## LaTeCl [P4/nmm], -2.4% [110] uniaxial strain
DFT-r2SCAN results
lattice constant a: 4.510 Å
lattice constant c: 8.377 Å
density: 5.886 g/cm³
mean distance to the nearest neighbour: 3.118 Å
shortest distance from Cl to its first shell of neighbours: 3.024 Å
longest distance from Cl to its first shell of neighbours: 3.233 Å
lab value: unstrained LaTeCl (P4/nmm): a = 4.517, c = 8.274 Å (X-ray diffraction)